Fe3MgSe4 in P-4m2, ↑↓↑↓ spin stacking of (110) planes | PW91 | magnetic moment per atom: 0.00 Bohr magnetons per atom
PdCuAgCo in P3m1, +0.8% biaxial strain parallel to (0001) | PBEsol | magnetic moment per atom: 0.49 Bohr magnetons per atom
MnSr2N2F2 in I4/mmm, at 10 GPa | PBE | magnetic moment per atom: 0.24 Bohr magnetons per atom
SnVS2Se2 in P-6m2, at 6 GPa | PBE | magnetic moment per atom: 0.11 Bohr magnetons per atom
Ni8PtMn3 in P4/mmm | PBE | magnetic moment per atom: 1.23 Bohr magnetons per atom
CrCoS2Br2, 2D sheet, -0.5% in-plane biaxial strain | PBE | magnetic moment per atom: 0.50 Bohr magnetons per atom
Na2H4NiSe2O10 in P-1, +2% biaxial strain in the (100) plane, other dimensions held | PBE | magnetic moment per atom: 0.11 Bohr magnetons per atom
Na2CrFeO4 in Imma | PBE+U | magnetic moment per atom: 0.00 Bohr magnetons per atom
NiPt2Fe in P4/mmm | WC | magnetic moment per atom: 1.16 Bohr magnetons per atom
PtNi in R-3m | PBE | magnetic moment per atom: 0.51 Bohr magnetons per atom [measured: PtNi (disordered, Fm-3m): saturation moment per atom = 0.25 μB (disordered, vibrating sample magnetometer)]
PdPtFe2 in Pmm2, ferromagnetic configuration | r²SCAN | magnetic moment per atom: 1.71 Bohr magnetons per atom
TlFe3Te3 in P6_3/m | PW91 | magnetic moment per atom: 0.88 Bohr magnetons per atom
Co8MoTa2Ti in P3m1 | PBEsol | magnetic moment per atom: 0.29 Bohr magnetons per atom
VCr2Te4 in C2/m, (001)-plane biaxial strain: -3%, cell clamped out of plane | PBEsol | magnetic moment per atom: 0.99 Bohr magnetons per atom
IrCs2Cl6 in Fm-3m | PBEsol | magnetic moment per atom: 0.11 Bohr magnetons per atom
VCrS4 in P2/m | PBE | magnetic moment per atom: 0.30 Bohr magnetons per atom
CuNi2Co in P2/m, -3.6% biaxial strain parallel to (010) | LAK | magnetic moment per atom: 0.81 Bohr magnetons per atom
FePd in P4/mmm | PBEsol | magnetic moment per atom: 1.47 Bohr magnetons per atom [measured: FePd (alloy, Fm-3m): saturation moment per atom = 1.685 μB (magnetic induction)]
InPdPrO4 in I4mm | r²SCAN | magnetic moment per atom: 0.25 Bohr magnetons per atom
CuMnO2 in P-1 | r²SCANh | magnetic moment per atom: 0.00 Bohr magnetons per atom
Pt8Ni5Fe3 in Amm2 | rev-vdW-DF2 | magnetic moment per atom: 0.91 Bohr magnetons per atom
VTaSe5 in C2/m | PBE | magnetic moment per atom: 0.11 Bohr magnetons per atom
MnFePd3Ni3 in P-4m2 | revTPSS | magnetic moment per atom: 1.24 Bohr magnetons per atom
VHfS2Se2, sheet | PBE (remark: doubtful) | magnetic moment per atom: 0.18 Bohr magnetons per atom